In the lab, ZnSe (F-43m) shows a volume of 22.55 Å³/atom (diffraction). Within r2SCAN, zinc-blende ZnSe is found to have a mean atomic volume of 23 Å³/atom.